Simulation summary

KRhF₆ [R3̄, no. 148], -1% (101̄0) biaxial strain / PET-OMat-S (machine-learned potential) / volume: 15.7 Å³/atom
Ga₄PAsSb₂ [Amm2, no. 38], P = 1 GPa / DFT (r2SCAN) / onset of strong absorption (10 per μm): 1.828 eV / reflectance at 589 nm: 38.53 % / refractive index at 589 nm: 4.119 / extinction coefficient at 589 nm: 0.774 / refractive index at 193 nm: 1.141 / extinction coefficient at 193 nm: 2.557
Zr₃TiO₈ [P4̄3m, no. 215], P = 5 GPa / DFT (PBEsol) / volume: 10.5 Å³/atom
ZrSn₃S₇Te [P3m1, no. 156] / r²SCAN+rVV10 / density: 4.588 g/cm³ / mean distance to the nearest neighbour: 2.609 Å / lattice constant a: 3.713 Å / lattice constant c: 24.23 Å / mean distance from the Zr site to its 6 nearest neighbours: 2.574 Å
Ge₂Se₃ [Pnma, no. 62] / rev-vdW-DF2 / density of states within about 0.4 eV of the Fermi level: 0.248 states/eV per atom
MgBi2O6 [P42/mnm] / DFT (r2SCAN) (remark: doubtful: the gap is so narrow that the bands may be crossed or inverted) / calculated band gap: 0.04 eV; vs experiment: optical gap = 1.8 eV (at an unstated temperature, on a degenerate n-type polycrystal)
CsKUBr₆ [F4̄3m, no. 216] / r²SCAN-L (remark: doubtful: the cells may be in different spin or electronic states, so their differences needn't come from the stated change) / density of states within about 0.2 eV of the Fermi level: 0.922 states/eV per atom / largest spin moment on one atom: 2.141 μB
CrRh₂Ni₉ [P4/mmm, no. 123] / PBEsol+DMFT / largest lasting moment of a d shell in the paramagnet: 2.131 μB / largest instantaneous moment of a d shell: 2.860 μB / mass enhancement of the quasiparticles: 2.176
Li2Ge2S3 [C2/m] / hybrid DFT (HSE06) / mean distance from the S site to its 6 nearest neighbours: 2.573 Å
C₁₂H₈AgN₅O₃ [C2, no. 5] / DFT (LDA) (remark: doubtful) / mean electron mass: 2.58 m_e
RhGa₂Al₆ [P6̄2m, no. 189] / DFT (PBEsol) / lowest optical phonon at the zone centre (negative if imaginary): 93.49 cm⁻¹
Sr₃Cd₂Sn₂ [Immm, no. 71] / PET-MAD-S 1.6 (machine-learned potential) / energy of formation: -0.61 eV/atom
TiMoReS6 [P3m1], at 2 GPa / r²SCAN+rVV10 / net moment: 0.08 μB/atom
rock-salt KS / DFT (r2SCAN) / volume: 32.8 Å³/atom
K₂AgAuS₂ [P6̄m2, no. 187], P6̄m2 configuration, 50% heteroatomic pairs / DFT (r2SCAN) / energy of formation: -0.76 eV/atom
HfZrTi₂S₄Se₄ [C2/m, no. 12], P = 2 GPa / r²SCAN+D3(BJ) / volume: 21.1 Å³/atom
Zr₂Si [I4/mcm, no. 140] / v2-sregTM / calculated band gap: 0.00 eV; vs experiment: band gap = 0 eV (tetragonal, metallic, no gap)
Fe₅Al₃ [Cmmm, no. 65], uniaxial [001] strain of -0.75% / BEEF-vdW / net moment: 0.95 μB/atom
Ta₄IrMg₃ [Pmmm, no. 47] / SevenNet-0 (machine-learned potential) / volume: 17.9 Å³/atom
Mg₂GaO₄ [I4/mmm, no. 139], fixed Mg₂AlO₄ cell / DFT (PBEsol) / density of states within about 0.2 eV of the Fermi level: 0.690 states/eV per atom
Si2H4O2SSe [Pc], on the lattice of Ge2H4O2SSe / optB88-vdW / calculated smallest direct gap: 3.245 eV
Ba3In2Ge4 [C2/m] / DFT (r2SCAN) / energy of formation: -0.61 eV/atom
HgGaF₅ [Immm, no. 71] / DFT (r2SCAN) / density: 5.884 g/cm³ / mean distance to the nearest neighbour: 1.930 Å / lattice constant a: 3.844 Å / lattice constant b: 6.617 Å / lattice constant c: 8.106 Å / mean distance from the Hg site to its 2 nearest neighbours: 2.183 Å
Co6GaAl5 [Cmmm] / DFT (r2SCAN) / lattice constant a: 3.998 Å / lattice constant b: 11.99 Å / lattice constant c: 5.652 Å / density: 6.842 g/cm³ / mean distance to the nearest neighbour: 2.443 Å / shortest distance from Co to its first shell of neighbours: 2.439 Å